We ran PET-OMat-S (machine-learned potential) on Ta2MoCN2 (P-6m2) and found that its G_VRH is 186.6 GPa, its isotropic Young's modulus in the Voigt–Reuss–Hill (VRH) scheme is 470.6 GPa, its C11 is 573.6 GPa, its C12 is 189.1 GPa, its C13 is 193.9 GPa and its C33 is 660.5 GPa. We ran SevenNet-l3i5 (machine-learned potential) on LuYO3 (P3m1) and found that its G_VRH is 35.34 GPa, its isotropic Young's modulus in the Voigt–Reuss–Hill (VRH) scheme is 98.04 GPa, its C11 is 251.2 GPa, its C12 is 148.5 GPa, its C13 is 96.29 GPa and its C33 is 169.3 GPa. We ran MACE-MPA-0 (machine-learned potential) on InMg14Sb (P-6m2, No. 187) and found that its G_VRH is 15.37 GPa, its isotropic Young's modulus in the Voigt–Reuss–Hill (VRH) scheme is 40.82 GPa, its C11 is 59.65 GPa, its C12 is 28.70 GPa, its C13 is 28.07 GPa and its C33 is 66.57 GPa. When NiAs-type AlAs (P6_3/mmc, No. 194) is calculated with PET-MAD-S 1.6 (machine-learned potential), the G_VRH is 28.69 GPa, the isotropic Young's modulus in the Voigt–Reuss–Hill (VRH) scheme is 77.80 GPa, the C11 is 143.4 GPa, the C12 is 63.63 GPa, the C13 is 58.14 GPa and the C33 is 162.4 GPa. In experiments on AlAs (F-43m), the shear modulus is 42.4 GPa and the Young's modulus is 116 GPa. When AsGaInSb (P3m1, No. 156) is calculated with PET-OMAD-S (machine-learned potential), the G_VRH is 25.06 GPa, the isotropic Young's modulus in the Voigt–Reuss–Hill (VRH) scheme is 64.54 GPa, the C11 is 85.83 GPa, the C12 is 37.63 GPa, the C13 is 26.17 GPa and the C33 is 104.1 GPa. We ran LDA on GeSb4Se4 (P-3m1, No. 164) (remark: doubtful) and found that its G_VRH is 32.30 GPa, its isotropic Young's modulus in the Voigt–Reuss–Hill (VRH) scheme is 79.87 GPa, its C11 is 108.2 GPa, its C12 is 28.45 GPa, its C13 is 34.22 GPa and its C33 is 59.63 GPa. We ran r2SCAN+rVV10 on ClTl (Fm-3m, No. 225) and found that its G_VRH is 6.65 GPa, its isotropic Young's modulus in the Voigt–Reuss–Hill (VRH) scheme is 18.32 GPa, its C11 is 56.28 GPa, its C12 is 9.01 GPa and its C44 is 1.76 GPa. When ClTl (Pm-3m) is measured, the shear modulus is 9.3 GPa and the Young's modulus is 24 GPa. We ran SevenNet-0+D3(BJ) (machine-learned potential) on ordered Na0.25Li0.75H (Pmmm, No. 47) and found that its G_VRH is 37.40 GPa, its isotropic Young's modulus in the Voigt–Reuss–Hill (VRH) scheme is 89.92 GPa, its ν (Hill average) is 0.202, its speed of sound (longitudinal, polycrystalline) is 9.293 km/s, its speed of sound (shear waves, polycrystal) is 5.678 km/s and its Debye characteristic temperature from elastic data is 912.5 K. We ran PET-OMAD-S (machine-learned potential) on ordered Sn0.25Ge0.375Si0.375 (Pm, No. 6) and found that its G_VRH is 31.75 GPa, its isotropic Young's modulus in the Voigt–Reuss–Hill (VRH) scheme is 81.38 GPa, its ν (Hill average) is 0.282, its Vickers hardness (empirical model) is 4.794 GPa, its speed of sound (longitudinal, polycrystalline) is 4.769 km/s and its speed of sound (shear waves, polycrystal) is 2.629 km/s. When CaCdFP (P4/nmm, No. 129) is calculated with PBE, the G_VRH is 22.26 GPa, the isotropic Young's modulus in the Voigt–Reuss–Hill (VRH) scheme is 58.98 GPa, the C11 is 119.2 GPa, the C12 is 28.63 GPa and the C13 is 35.33 GPa. When GaN3ScY (Cm, No. 8) is calculated with PET-OMAD-S (machine-learned potential), the G_VRH is 39.51 GPa and the isotropic Young's modulus in the Voigt–Reuss–Hill (VRH) scheme is 108.1 GPa. When N8Si3Zr3 (R-3m, No. 166) is calculated with PET-OMat-S (machine-learned potential), the G_VRH is 111.1 GPa, the isotropic Young's modulus in the Voigt–Reuss–Hill (VRH) scheme is 285.3 GPa, the C11 is 374.4 GPa, the C12 is 151.3 GPa, the C13 is 123.7 GPa and the C33 is 438.8 GPa. We ran PET-OMat-S (machine-learned potential) on InGaBi2 (P-4m2) and found that its G_VRH is 14.30 GPa, its isotropic Young's modulus in the Voigt–Reuss–Hill (VRH) scheme is 37.24 GPa, its C11 is 54.11 GPa, its C12 is 15.20 GPa, its C13 is 25.05 GPa and its C33 is 43.46 GPa. We ran PBEsol on zinc blende GaN and found that its G_VRH is 98.68 GPa, its isotropic Young's modulus in the Voigt–Reuss–Hill (VRH) scheme is 254.2 GPa, its C11 is 275.3 GPa, its C12 is 161.9 GPa and its C44 is 143.0 GPa. In the lab, it shows a C11 of 285 GPa (4.7 K, picosecond acoustics). In the lab, GaN (F-43m) shows a Young's modulus of 293 GPa (film, Berkovich nanoindentation), a C12 of 149 GPa (film, 515 nm, 295 K, surface Brillouin scattering) and a C44 of 157.7 GPa (film, 515 nm, 295 K, surface Brillouin scattering). In the lab, GaN (hexagonal, P63mc) shows a shear modulus of 121 GPa (Voigt average of measured single-crystal stiffnesses). We ran PET-MAD-S 1.6 (machine-learned potential) on In6N2As3Sb (P3m1) and found that its G_VRH is 24.81 GPa, its isotropic Young's modulus in the Voigt–Reuss–Hill (VRH) scheme is 66.01 GPa, its C11 is 92.67 GPa, its C12 is 49.68 GPa, its C13 is 43.20 GPa and its C33 is 130.5 GPa. When C2Lu2Mg (P-3m1, No. 164) is calculated with PET-OMAD-S (machine-learned potential), the G_VRH is 31.80 GPa, the isotropic Young's modulus in the Voigt–Reuss–Hill (VRH) scheme is 87.54 GPa, the C11 is 167.9 GPa, the C12 is 99.17 GPa, the C13 is 90.03 GPa and the C33 is 169.2 GPa.